First-principles data

Q: What does r2SCAN give for orthorhombic strontium palladium germanide SrPd5Ge2 in No. 71?
A: The a-axis length is 3.981 Å, the b is 7.187 Å, the unit-cell parameter c is 10.02 Å, the ρ is 8.859 g/cm^3, the average nearest-neighbor distance is 2.545 Å and the min. Pd–1NN distance is 2.431 Å.

Task: estimate the r²SCAN+D3(BJ) result for tetragonal BNH2 in No. 96.
Answer: a-axis length 5.250 Å, unit-cell parameter c 15.93 Å, ρ 1.218 g/cm^3, average nearest-neighbor distance 1.101 Å, min. H–1NN distance 1.008 Å and d_max from H to its first coordination shell 1.194 Å
In experiments on BNH2 (P43212), a = 5.428, c = 16.279 Å (tetragonal, 115 K) and the density is 1.115 g/cm³ (tetragonal, 115 K, calculated from lattice parameters).

Task: estimate the r2SCAN result for tetragonal titanium chromium nitride Ti4CrN5 in No. 139.
Answer: a-axis length 2.990 Å, unit-cell parameter c 21.08 Å, ρ 5.524 g/cm^3 and average nearest-neighbor distance 2.088 Å

Q: What does r²SCAN+rVV10 give for trigonal ordered SnReSe2.5Te1.5 in No. 156 (at 6 gigapascals)?
A: The a-axis length is 3.549 Å, the unit-cell parameter c is 24.85 Å, the ρ is 8.499 g/cm^3, the average nearest-neighbor distance is 2.670 Å, the min. Se–1NN distance is 2.525 Å and the d_max from Se to its first coordination shell is 2.705 Å.

Q: What does r2SCAN give for monoclinic CdNb2O6 (cadmium metaniobate) in No. 12 ((001) in-plane biaxial strain of -1.2%)?
A: The a-axis length is 9.875 Å, the b is 3.741 Å, the unit-cell parameter c is 7.107 Å, the ρ is 5.492 g/cm^3, the average nearest-neighbor distance is 1.901 Å and the min. Cd–1NN distance is 2.254 Å.
As measured, unstrained CdNb2O6 (Pbcn) has a density of 5.93 g/cm³ (single crystal, 290 K).

Task: estimate the HSE06+D3 result for C6H4BrNO3 in P21/c (at 1 GPa).
Answer: a-axis length 6.943 Å, b 10.61 Å, unit-cell parameter c 9.688 Å, ρ 2.127 g/cm^3, average nearest-neighbor distance 1.215 Å and min. C–1NN distance 1.075 Å

Task: estimate the r2SCAN result for rhombohedral Ti2Si5C7 in No. 160.
Answer: a-axis length 3.141 Å, unit-cell parameter c 54.61 Å, ρ 3.418 g/cm^3, average nearest-neighbor distance 1.907 Å, min. Ti–1NN distance 1.973 Å and d_max from Ti to its first coordination shell 2.082 Å

Task: estimate the r2SCAN result for In2BSbAs2 in Imm2 (-1% uniaxial strain along [100]).
Answer: a-axis length 3.998 Å, b 4.076 Å, unit-cell parameter c 18.29 Å, ρ 5.706 g/cm^3, average nearest-neighbor distance 2.454 Å and min. As–1NN distance 2.284 Å

Task: estimate the r2SCAN result for Zr4MoIr3 in I4/mmm.
Answer: a-axis length 4.696 Å, unit-cell parameter c 12.96 Å, ρ 12.06 g/cm^3 and average nearest-neighbor distance 2.851 Å

Q: What does r2SCAN give for orthorhombic intermetallic Fe3PtPdNi7 in No. 47?
A: The a-axis length is 3.662 Å, the b is 3.674 Å, the unit-cell parameter c is 10.50 Å, the ρ is 10.35 g/cm^3, the average nearest-neighbor distance is 2.494 Å and the min. Pd–1NN distance is 2.594 Å.

Task: estimate the r2SCAN result for orthorhombic intermetallic Cu3InSn3Bi in No. 25 (at 4.5 gigapascals).
Answer: a-axis length 4.382 Å, b 8.120 Å, unit-cell parameter c 4.777 Å, ρ 8.507 g/cm^3, average nearest-neighbor distance 2.650 Å and min. Cu–1NN distance 2.526 Å

Q: What does r2SCAN give for hexagonal titanium tin nitride Ti2SnN in No. 194 ((0001) in-plane biaxial strain of +1%)?
A: The a-axis length is 3.189 Å, the unit-cell parameter c is 13.34 Å, the ρ is 6.457 g/cm^3, the average nearest-neighbor distance is 2.322 Å, the min. N–1NN distance is 2.115 Å and the d_max from N to its first coordination shell is 2.115 Å.

Q: What does r2SCAN give for monoclinic platinum palladium vanadium silicide PtPdV6Si4 in No. 6?
A: The a-axis length is 5.252 Å, the b is 4.036 Å, the unit-cell parameter c is 7.600 Å, the ρ is 7.443 g/cm^3, the average nearest-neighbor distance is 2.466 Å and the β (conventional cell) is 94.84 °.

Q: What does r2SCAN give for tetragonal yttrium osmium platinum silicide Y2OsPt3Si4 in No. 115?
A: The a-axis length is 4.127 Å, the unit-cell parameter c is 9.925 Å, the ρ is 10.47 g/cm^3, the average nearest-neighbor distance is 2.564 Å, the min. Si–1NN distance is 2.408 Å and the d_max from Si to its first coordination shell is 2.434 Å.

Q: What does r2SCAN give for tetragonal intermetallic Hf2VIn in No. 123 ((001) in-plane biaxial strain of +1%)?
A: The a-axis length is 3.422 Å, the unit-cell parameter c is 6.748 Å, the ρ is 10.99 g/cm^3, the average nearest-neighbor distance is 2.901 Å, the min. Hf–1NN distance is 2.848 Å and the d_max from Hf to its first coordination shell is 3.422 Å.

Task: estimate the r2SCAN result for spinel cobalt ferrite (at 3 gigapascals).
Answer: a-axis length 8.399 Å, ρ 5.260 g/cm^3, average nearest-neighbor distance 1.971 Å, min. Fe–1NN distance 2.027 Å, d_max from Fe to its first coordination shell 2.027 Å and change in cell volume -1.523 %
As measured, CoFe2O4 (inverse spinel, Fd-3m) at ambient pressure has a density of 5.29 g/cm³ (298 K, X-ray density). As measured, CoFe2O4 (spinel, Fd-3m) at ambient pressure has a = 8.38 Å (293 K).

Q: What does PBEsol give for D019 MoCo3 in P63/mmc (+0.5% biaxial strain in the (0001) plane)?
A: The a-axis length is 5.065 Å, the unit-cell parameter c is 4.017 Å, the ρ is 10.15 g/cm^3, the average nearest-neighbor distance is 2.471 Å, the min. Mo–1NN distance is 2.510 Å and the d_max from Mo to its first coordination shell is 2.533 Å.
In the lab, unstrained MoCo3 (κ, MgCd3 type, P63/mmc) shows a = 5.13, c = 4.119 Å.

Q: What does HSE06+D3 give for orthorhombic N2O (nitrous oxide) in No. 62 (remark: doubtful: two programs disagree under rev-vdW-DF2)?
A: The a-axis length is 6.099 Å.

Q: What does PBEsol give for orthorhombic intermetallic UMn2 in No. 74?
A: The a-axis length is 4.327 Å, the b is 5.118 Å, the unit-cell parameter c is 7.394 Å, the ρ is 14.11 g/cm^3 and the average nearest-neighbor distance is 2.455 Å.
Experiment gives it a = 4.816, b = 5.248, c = 7.182 Å (diffraction, on the paper's own axes). Experiment gives UMn2 (C15, Fd-3m) a density of 12.57 g/cm³.

Q: What does PBEsol give for trigonal intermetallic Fe3Co2 in No. 164 ((0001) in-plane biaxial strain of -4.5%)?
A: The a-axis length is 3.683 Å, the unit-cell parameter c is 4.964 Å, the ρ is 8.127 g/cm^3, the average nearest-neighbor distance is 2.300 Å, the min. Fe–1NN distance is 2.272 Å and the d_max from Fe to its first coordination shell is 2.775 Å.

Q: What does r2SCAN give for tetragonal CoCsC4O4 in No. 82?
A: The a-axis length is 8.326 Å, the unit-cell parameter c is 5.313 Å, the ρ is 2.740 g/cm^3 and the average nearest-neighbor distance is 1.423 Å.

Task: estimate the r2SCAN result for μ-Ni7Nb6.
Answer: a-axis length 4.845 Å, unit-cell parameter c 26.23 Å, ρ 9.046 g/cm^3 and average nearest-neighbor distance 2.527 Å

Q: What does PBEsol give for tetragonal intermetallic FePd3 in No. 139?
A: The a-axis length is 3.831 Å, the unit-cell parameter c is 7.614 Å, the ρ is 11.15 g/cm^3 and the average nearest-neighbor distance is 2.701 Å.

Q: What does r2SCAN give for β′-RuTa (at 12 gigapascals)?
A: The a-axis length is 3.008 Å, the unit-cell parameter c is 3.349 Å, the ρ is 15.45 g/cm^3, the average nearest-neighbor distance is 2.707 Å, the min. Ta–1NN distance is 2.707 Å and the d_max from Ta to its first coordination shell is 3.349 Å.
In experiments on RuTa (L1_0, P4/mmm) at ambient pressure, the density is 14.83 g/cm³. In experiments on RuTa (P4/mmm) at ambient pressure, a = 3.02, c = 3.37 Å (diffraction).

Task: estimate the PBEsol result for triclinic ordered In0.5Al0.25Ga0.25Se in No. 1 ((010) in-plane biaxial strain of +0.8%).
Answer: a-axis length 6.216 Å, b 6.277 Å, unit-cell parameter c 6.897 Å, ρ 5.118 g/cm^3, average nearest-neighbor distance 2.573 Å and min. Al–1NN distance 2.409 Å

Task: estimate the r2SCAN result for orthorhombic intermetallic Ti3Rh2Cu2Al in No. 25.
Answer: a-axis length 4.342 Å, b 4.411 Å, unit-cell parameter c 6.094 Å, ρ 7.163 g/cm^3, average nearest-neighbor distance 2.499 Å and min. Ti–1NN distance 2.475 Å

Q: What does r2SCAN give for tetragonal intermetallic Ag4Mg5Tl in No. 123 ((001) in-plane biaxial strain of +1.5%)?
A: The a-axis length is 3.340 Å, the unit-cell parameter c is 17.49 Å, the ρ is 6.447 g/cm^3, the average nearest-neighbor distance is 2.906 Å, the min. Mg–1NN distance is 2.867 Å and the d_max from Mg to its first coordination shell is 3.340 Å.

Q: What does PBEsol give for CaEu2Al6Ge6 in P-31m (-1.5% biaxial strain in the (0001) plane)?
A: The a-axis length is 7.160 Å, the unit-cell parameter c is 7.055 Å, the ρ is 4.993 g/cm^3, the average nearest-neighbor distance is 2.610 Å, the min. Al–1NN distance is 2.511 Å and the d_max from Al to its first coordination shell is 2.617 Å.

Task: estimate the r2SCAN result for orthorhombic NiSeO4 (nickel selenate) in No. 63 (remark: not the ground state).
Answer: a-axis length 5.414 Å, b 8.133 Å, unit-cell parameter c 6.313 Å, ρ 4.818 g/cm^3 and average nearest-neighbor distance 1.708 Å
Experiment gives it a = 5.406, b = 8.095, c = 6.351 Å (diffraction, on the paper's own axes) and a density of 4.808 g/cm³ (NiSO4 type, 298 K, X-ray density, X-ray powder diffraction).

Q: What does r²SCAN+rVV10 give for orthorhombic ScGeTe4 in No. 36?
A: The a-axis length is 3.952 Å, the b is 16.07 Å, the unit-cell parameter c is 11.26 Å, the ρ is 5.832 g/cm^3, the average nearest-neighbor distance is 2.738 Å and the min. Sc–1NN distance is 2.945 Å.

Q: What does r2SCAN give for rhombohedral intermetallic Ta2Mo5 in No. 166?
A: The a-axis length is 4.507 Å, the unit-cell parameter c is 19.43 Å, the ρ is 12.27 g/cm^3, the average nearest-neighbor distance is 2.721 Å, the min. Ta–1NN distance is 2.758 Å and the d_max from Ta to its first coordination shell is 3.181 Å.

Q: What does HSE06+D3 give for hexagonal MoSe2 (molybdenum diselenide) in No. 187 (at 1.5 gigapascals)?
A: The a-axis length is 3.244 Å, the unit-cell parameter c is 6.940 Å, the ρ is 6.664 g/cm^3, the average nearest-neighbor distance is 2.500 Å, the min. Se–1NN distance is 2.500 Å and the d_max from Se to its first coordination shell is 2.500 Å.
Experiment gives MoSe2 (2H, P63/mmc) at ambient pressure a density of 6.98 g/cm³.